Simulation summary

r²SCAN gives the (100) surface of Na2Bi4O7 [C2/c] a surface formation energy of 0.3 J/m^2.
r²SCAN+U gives NiMnSc2O6 [No. 14] a shear modulus μ of 95 GPa and a Young modulus of 246 GPa.
r²SCAN gives the (121) surface of Pb3GeO8 [Immm] an ionization potential (IP) of 6.7 eV.
r²SCANh predicts that barium magnesium niobate [No. 164] (remark: without LO-TO splitting) has a top zone-centre optical mode of 802 cm⁻¹. Experiment gives it a highest zone-centre phonon of 789 cm⁻¹ (Raman spectroscopy).
r²SCAN+rVV10 predicts that CdPb2As2 [No. 166] has a V/N of 26 Å^3/atom.
r²SCAN+rVV10 gives TaOsTe4 [No. 31] a formation energy of -0.3 eV per atom.
r²SCAN+rVV10 predicts that CuMg2InSe4 [No. 8] has a formation energy of -1.0 eV per atom.
r²SCAN+rVV10 gives Ag2TeS [Cmc21] a net magnetic moment μ of 0.0 μB/atom.
r²SCAN+rVV10 gives AgHg2AlTe4(103) [No. 82] a surface formation energy of 0.4 J/m^2.
r²SCAN gives Ti3CrAl2 [Cmmm] a compression modulus of 139 GPa.
r²SCAN gives SrFeSbO6(10-11) [No. 149] a surface formation energy of 0.8 J/m^2.
r²SCAN+rVV10 predicts that AgNbS2 [No. 186] has a mass density of 6.09 g/cm^3, an E_hull (compound itself excluded from the hull) of 44 meV/atom and a cohesive energy E_c of 4.93 eV per atom.